Pb$_3$ZrNb$_2$O$_9$ (lead zirconium niobium oxide) (space group P4mm)
functional: DFT (PBEsol)
volume: 13.6 Å3/atom

Al$_2$GaBAs$_4$ (space group Cm), under uniaxial strain of +1.6% in the [100] direction
functional: DFT (PBEsol)
volume: 20.5 Å3/atom

ordered Sn$_{0.5}$Ge$_{0.1}$Si$_{0.4}$ (space group R3m)
functional: DFT (PBEsol)
volume: 27.1 Å3/atom

sulfur(VI) oxide (space group R-3c)
functional: DFT (PBE)
volume: 8.1 Å3/atom
experiment: SO3 (Pna21): volume = 14.49 Å³/atom (diffraction)

HfSi3O8 (space group P3m1)
functional: MACE-MPA-0 (machine-learned potential)
volume: 20.0 Å3/atom

intermetallic MnFePtNi$_9$ (space group P4mm)
functional: MACE-MPA-0 (machine-learned potential)
volume: 11.6 Å3/atom

GeSnSi4N8 (space group P1), -1.2% uniaxial strain along [100]
functional: SevenNet-l3i5 (machine-learned potential)
volume: 10.9 Å3/atom

BaSrV$_3$O$_9$ (barium strontium vanadium oxide) (space group Cc)
functional: PBE+U
volume: 14.3 Å3/atom

zirconium(IV) oxide (space group P4$_2$/nmc), -1% equibiaxial strain in (001)
functional: DFT (PBE)
volume: 11.4 Å3/atom
experiment: unstrained ZrO2 (P42/nmc): volume = 11.13 Å³/atom (diffraction)

Ga2InHf2N5 (space group R-3m)
functional: DFT (PBE)
volume: 12.5 Å3/atom

hcp zirconium
functional: r2SCAN meta-GGA
volume: 23.5 Å3/atom
experiment: volume = 23.28 Å³/atom (diffraction)

beta-NaFeO2-type lithium selenoindate
functional: r2SCAN meta-GGA
volume: 26.4 Å3/atom

Sn2PbSi (space group Pmm2), +0.75% uniaxial strain along [010]
functional: DFT (PBEsol)
volume: 32.3 Å3/atom

HfPt$_2$NiSi$_4$ (hafnium platinum nickel silicide) (space group Pm)
functional: r2SCAN meta-GGA
volume: 15.4 Å3/atom

In$_4$CdAs$_4$Se (space group R3m)
functional: MACE-MPA-0 (machine-learned potential)
volume: 29.9 Å3/atom

Cr$_3$GaB$_4$ (chromium gallium boride) (space group Pmmm), +1.2% equibiaxial strain in (001)
functional: DFT (PBEsol)
volume: 8.7 Å3/atom